Crystal & Space group & Case & Functional & Theoretical bandgap energy [eV] & measured \\
\hline
Ta8W & I4/mmm & - & r2SCAN meta-GGA & 0.00 & - \\
YAuIn(10-10) surface & P-62m & d_slab = 19.8 Å & DFT (PBEsol) & 0.00 & - \\
corundum-type Mg4Ta2O9 & - & - & r2SCAN meta-GGA & 4.79 & - \\
Sc3Zr & - & (0001) film, ca. 8 Å thick & HSE06 hybrid DFT & 0.00 & - \\
Cs4Mg2Cd2Sb3As & Fmm2 & - & HSE06 hybrid DFT & 0.86 & - \\
Pd8GaTe2 & P-1 & - & EV93 & 0.00 & - \\
Sr3Hg2SnGe & C2/c & - & DFT-LDA & 0.00 & - \\
SiS (silicon monosulfide) & Cmc21 & - & HSE06+D3 & 0.86 & - \\
Zn3SSe2(010) surface & Cc & d_slab = 5.9 Å & DFT (PBEsol) & 1.97 & - \\
Rh2Co & P-3m1 & - & HSE06 hybrid DFT & 0.00 & - \\
Sr3Cu2In4 & C2/m & (110) surface, 17.2 Å film & DFT (PBEsol) & 0.00 & - \\
Y3PtPd2Sn3(10-10) surface & P-62m & d_slab = 6.4 Å & HSE06 hybrid DFT & 0.00 & - \\
Ba3LaO4(100) surface & I4/mmm & d_slab = 5.4 Å & HSE06 hybrid DFT & 0.00 & - \\
RhAuIn4 & - & (101) film, about 7 Å thick ({111} on the underlying cubic axes), with Tl for the outermost In & v2-sregTM & 0.00 & - \\
Ta2Rh3 & Fdd2 & - & HSE12s & 0.00 & - \\
BaIrGa2 & R-3m & (11-20) surface, 8.6 Å film & HSE12 & 0.00 & - \\
SrSbS2I(010) surface & P21/m & d_slab = 10.5 Å & HISS & 2.86 & - \\
NiAs-type aluminum phosphide(10-10) surface & P63/mmc & d_slab = 18.6 Å & r2SCAN+rVV10 & 0.00 & bulk AlP (F-43m): band gap 2.45 eV (300 K, indirect absorption edge) \\
CaPtAl2(11-20) surface & R3m & d_slab = 4.3 Å & r2SCAN meta-GGA & 0.00 & - \\
TlGeI3(010) surface & Pnma & d_slab = 4.3 Å & HSE06 hybrid DFT & 3.42 & - \\
Ru3PtGeSi3(110) surface & P4mm & d_slab = 10.6 Å & HSE06 hybrid DFT & 0.00 & - \\
FeNi5(101) surface & P4/mmm & d_slab = 11.9 Å & HSEsol & 0.00 & - \\
Cd3SSe2(010) surface & Cc & d_slab = 6.4 Å & HISS & 2.76 & - \\
TiVMo2Pd2 & Imma & - & r2SCAN+SOC & 0.00 & - \\
WAlO4 & C2/m & - & r2SCAN meta-GGA & 1.41 & - \\
SrSiV2O8 & P-3 & - & DFT (PBEsol) & 2.99 & - \\
Y3Au2Zn3 & Cmcm & - & HSE06 hybrid DFT & 0.00 & - \\
Y2Pd2In & P4/mbm & - & HISS & 0.00 & - \\
InB3N4(11-20) surface & P3m1 & d_slab = 6.9 Å & HSE06 hybrid DFT & 1.16 & - \\
AlAsSiS & P3m1 & sheet, 1L & rVV10 & 1.86 & - \\
K2NiF6 & Fm-3m & - & HISS & 5.61 & - \\
Nb4CrN5(100) surface & I4/m & d_slab = 10.3 Å & r2SCAN meta-GGA & 0.00 & - \\